We ran PBEsol on HfNi5 (space group Cmmm) (+3% biaxial strain in the (100) plane) and found that its V/N is 12.0 A^3/atom.
We ran EAM (force field) on TaW2Mo2 (space group I4/mmm) and found that its V/N is 16.2 A^3/atom.
We ran SevenNet-0+D3(BJ) (machine-learned potential) on Sr2Ta2O7 (strontium pyrotantalate) (space group Cmcm) (at 5 GPa) and found that its V/N is 13.6 A^3/atom. Experiment gives Sr2Ta2O7 (Cmc21) at ambient pressure a volume of 13.84 Å³/atom (diffraction).
When monoclinic nickel tungstate (-2% biaxial strain in the (001) plane) is calculated with HSE06 (remark: not the ground state), the maximum local spin moment is 1.746 μ_B, the total energy per atom referenced to zero strain is 8.433 meV atom⁻¹ and the ⟨σ∥⟩ (tension positive) is -6.427 GPa. When NiWO4 (P2/c) is measured, the ordered moment is 2.25 μB (for Ni, by neutron diffraction, on a single crystal).
When Ti2SnN (space group R-3m) is calculated with HSE06, the density of electronic states g(E) within roughly 0.2 eV on either side of the Fermi level is 0.477 states/eV per atom and the Fermi-surface average of vF is 5.379 10⁵ m/s.
When MgPb2I6 (space group C2/m) (+3% uniaxial strain along [010]) is calculated with PBEsol+D3(BJ), the calculated VBM–CBM gap is 2.36 eV.
We ran HSE06 on ZrHf2Ru (space group P4mm) and found that its calculated VBM–CBM gap is 0.00 eV.
We ran BEEF-vdW on Pb2Fe2OS2F2 (space group I4/mmm) (-1% biaxial strain in the (001) plane) and found that its density of electronic states g(E) within roughly 0.2 eV on either side of the Fermi level is 0.347 states/eV per atom, its spin polarization near EF is -57.84 %, its maximum local spin moment is 3.418 μ_B, its total energy per atom referenced to zero strain is 1.809 meV atom⁻¹ and its ⟨σ∥⟩ (tension positive) is -1.572 GPa.
We ran mBEEF on YLuVAsO8 (space group I-4m2) and found that its E_form is -2.97 eV per atom.
We ran SCAN on SnSi3CGe3 (space group Pmm2) (remark: doubtful) and found that its CBM effective mass is 0.19 m_0.
We ran r2SCAN on ScHfP2 (space group R-3m) and found that its electron-phonon resistivity at 300 K is 17.2 uOhm cm.
When Sc3Al2N5 (space group Immm) is calculated with r2SCAN (remark: doubtful), the CBM effective mass is 0.39 m_0.
We ran RS-DDH on BeO (space group P42/mnm) (+1.2% biaxial strain in the (100) plane) and found that its calculated lowest direct band-gap energy E_dir is 10.42 eV. Measurements on unstrained BeO (P63mc) find a band gap of 10.6 eV.
When CrSb2 (chromium diantimonide) (space group I4/mcm) is calculated with PBEsol+DMFT, the maximum dynamically screened moment of a d shell in the paramagnetic state is 3.329 μ_B and the largest instantaneous d-shell magnetic moment is 3.638 μ_B.
When TiIrRhIn (space group I-4m2) is calculated with MACE-MPA-0 (machine-learned potential), the bulk elastic modulus is 196 GPa.
We ran TM on MgScIrPt (space group P4mm) (remark: doubtful) and found that its Fermi-surface average of vF is 4.190 10⁵ m/s.
When Au4GaAl3 (space group P4/mmm) is calculated with PBEsol, the V/N is 16.3 A^3/atom.
We ran PET-OMAD-S (machine-learned potential) on Sc2BN3 (space group C2/m) and found that its V/N is 10.5 A^3/atom.
We ran HSE06 on CdScAsSe (space group R3m) and found that its calculated VBM–CBM gap is 2.50 eV.
We ran vdW-DF on W6B3C (space group Amm2) and found that its calculated VBM–CBM gap is 0.00 eV.
When Pb2BiNbO6 (space group C2/m) is calculated with rSCAN (remark: doubtful: it includes the strain energy of another functional's geometry), the E_form is -1.82 eV per atom.
We ran r2SCAN on MgTiCuZn (space group F-43m) (at 15 GPa) and found that its unit-cell edge length a is 5.989 Å, its crystallographic density Dx is 6.218 g/cc, its average nearest-neighbor distance is 2.593 Å, its min. Mg–1NN distance is 2.593 Å, its maximum distance from Mg to its first-shell neighbors is 2.593 Å and its (V − V0)/V0 is -10.82 %.
When Y3LuB4 (space group Cm) (+1.6% biaxial strain in the (001) plane, other dimensions held) is calculated with MACE-MPA-0 (machine-learned potential) (remark: without LO-TO splitting), the top zone-centre optical mode is 857 cm⁻¹.
When SiGe9 (space group Cm) is calculated with r2SCAN, the lowest optical-branch frequency at the BZ center (negative for an imaginary mode) is 76.81 cm⁻¹.
When MoFe2Si (space group I4/mmm) is calculated with PBEsol+DMFT, the maximum dynamically screened moment of a d shell in the paramagnetic state is 0.917 μ_B, the largest instantaneous d-shell magnetic moment is 1.853 μ_B and the quasiparticle mass renormalisation is 2.529.
We ran HSE06 on NbCuZn (space group P-6m2) (on the lattice of NbIrZn) and found that its density of electronic states g(E) within roughly 0.2 eV on either side of the Fermi level is 0.532 states/eV per atom and its Fermi-surface average of vF is 3.634 10⁵ m/s.
We ran BEEF-vdW on Ti2Co (space group I4/mcm) and found that its E_form is -0.23 eV per atom.
We ran HSE06 on Ba4SrO5 (space group I4/m) and found that its calculated VBM–CBM gap is 3.48 eV.
We ran rVV10 on HfSn4Se10 (space group P-3m1) and found that its lowest optical-branch frequency at the BZ center (negative for an imaginary mode) is 12.26 cm⁻¹.
We ran r2SCAN on Mg3Pd6Ag2Au (space group C2/m) (+1.6% biaxial strain in the (001) plane, other dimensions held) and found that its lowest optical-branch frequency at the BZ center (negative for an imaginary mode) is 49.77 cm⁻¹.
We ran RS-DDH on Zn2HfSiO6 (space group R3) and found that its calculated lowest direct band-gap energy E_dir is 6.031 eV.
When BeZn3Te4 (space group I-42m) (+2% biaxial strain in the (001) plane) is calculated with PBEsol+D3, the calculated VBM–CBM gap is 1.50 eV.